Calculated properties

Formula, Symmetry, Case, measured, Theory, Remark, Result
MgHfTiO5, Amm2, -, -, vdW-DF, doubtful: it includes the strain energy of another functional's geometry, ΔEf -3.36 eV per atom
Mg3Hg, Pm-3m, -, Mg3Hg (R32): volume 21.68 Å³/atom (diffraction), DFT (PBE), -, volume 22.3 Å³ per atom
B2 LaZn, -, ε_biax = -3% in the (111) plane, -, DFT (PBE), without LO-TO splitting, highest phonon wavenumber at q = 0 (without LO–TO splitting) 133 cm-1
Li4TaBiNb2O12, R3, [0001] axis strained uniaxially by +3%, -, rev-vdW-DF2, doubtful: it includes the strain energy of another functional's geometry, energy relative to the unstrained structure 2.681 meV atom⁻¹